DFT results

[DFT-HSE06] Ba2ZrTiO6 (Pmm2): computed smallest direct gap = 4.272 eV
[HSE06@PBE] Ga2AlSb3 (Pm), +2% uniaxial strain along [001], other dimensions held: computed smallest direct gap = 0.763 eV
[PBE+D3(BJ)+SOC] CsI (Fm-3m): computed smallest direct gap = 3.714 eV; vs lab value: CsI (Pm-3m): band gap 6.2 eV
[PBE0@PBE] InGaSSe (P3m1), under biaxial strain of -2.4% in the (0001) plane: computed smallest direct gap = 2.473 eV
[rev-vdW-DF2] trigonal antimony(III) iodide, +1% equibiaxial strain in (0001), other strain components zero: computed smallest direct gap = 1.973 eV; vs lab value: unstrained SbI3 (R-3): band gap 2.3 eV
[DFT-PBEsol] BeCdNCl (P3m1), at 10 GPa: computed smallest direct gap = 0.525 eV
[DFT-HSE06] CdZn2Ga2O6 (R3m), in the unit cell of CdZn2In2O6: computed smallest direct gap = 1.772 eV
[DFT-PBE] ZrPCl (P3m1): computed smallest direct gap = 1.897 eV
[WC] ScBiO3 (R3c): computed smallest direct gap = 3.186 eV
[PBE+D3(BJ)] diantimony tritelluride, two-dimensional crystal, biaxial strain ε∥ = +1.5%: computed smallest direct gap = 0.849 eV
[PBEsol+U] Cd7S5Se2 (I-4m2): computed smallest direct gap = 0.779 eV
[DFT-PBE] sodalite-type magnesium monoxide: computed smallest direct gap = 2.903 eV; vs lab value: MgO (rock salt, Fm-3m): band gap 7.7 eV
[PBE0] Al4AsSb3 (Cm), +1.5% biaxial strain in the (010) plane, other dimensions held: computed smallest direct gap = 1.966 eV
[GFN1-xTB (tight binding)] ordered MoS1.5Se0.5 (P3m1), under biaxial strain of -1.5% in the (0001) plane (remark: doubtful: it relaxed to a cell whose proportions differ from the given one's by over 8%): computed smallest direct gap = 1.101 eV
[rSCAN] BaPbZr2O6 (Pmm2), under biaxial strain of +1.5% in the (001) plane: computed smallest direct gap = 4.045 eV
[DFT-PBEsol] GeC, sheet, -0.8% uniaxial strain along a shortest lattice vector: computed smallest direct gap = 2.112 eV
[DFT-HSE06] ZnHgSSe (Pmm2), -1.5% biaxial strain in the (001) plane: computed smallest direct gap = 1.050 eV
[GW (G0W0@PBE)] Mg2OsH6 (Fm-3m), under biaxial strain of +2% in the (111) plane: computed smallest direct gap = 4.593 eV
[GW (G0W0@PBE)] InGaAl4P6 (C222): computed smallest direct gap = 2.210 eV
[DFT-PBE] KLaTi2O6 (P4/mmm), +3% biaxial strain in the (100) plane: computed smallest direct gap = 2.007 eV
[GW (G0W0@PBE)] w-boron nitride, +1.6% equibiaxial strain in (11-20), other strain components zero: computed smallest direct gap = 10.06 eV; vs lab value: BN (hexagonal (h-BN), P63/mmc): smallest direct gap 6.45 eV (film, doped, 300 K, photocurrent excitation spectroscopy)
[DFT (LDA)] ordered W0.5Mo0.5S2 (P-6m2), under biaxial strain of +1.5% in the (0001) plane: computed smallest direct gap = 1.439 eV; vs lab value: unstrained W0.5Mo0.5S2 (alloy, 2H, P63/mmc): smallest direct gap 1.94 eV (80 K, reflectance spectroscopy)
[DFT-r2SCAN] HfSnSe4 (Imma) (remark: doubtful: the gap is so narrow that the bands may be crossed or inverted): computed smallest direct gap = 0.026 eV
[DFT (LDA)] TiF2Cl2 (Cmmm), under biaxial strain of -1% in the (010) plane: computed smallest direct gap = 1.053 eV
[DFT-PBE] Mg2CdPAs (P3m1): computed smallest direct gap = 0.590 eV
[DFT-HSE06] Ba2TiSnO6 (P4/mmm), -2.4% equibiaxial strain in (100), other strain components zero: computed smallest direct gap = 3.565 eV
[GW (G0W0@PBE)] SnC3 (P-4m2): computed smallest direct gap = 1.178 eV
[SCAN] Zr3TiO6Se2 (Pm), at 12 GPa: computed smallest direct gap = 1.448 eV
[PBE0@PBE] BaAl2SnO6 (I-42m), in the unit cell of SrAl2SnO6: computed smallest direct gap = 3.236 eV
[HSE06@PBE] In4AlGaSe3S3 (Cm), under biaxial strain of +1% in the (001) plane: computed smallest direct gap = 1.931 eV
[GW (G0W0@PBEsol)] CdSnSi2O7 (C2): computed smallest direct gap = 4.874 eV
[GW (G0W0@PBEsol)] ordered LiCl0.5Br0.5 (P3m1), under biaxial strain of -1% in the (0001) plane: computed smallest direct gap = 7.673 eV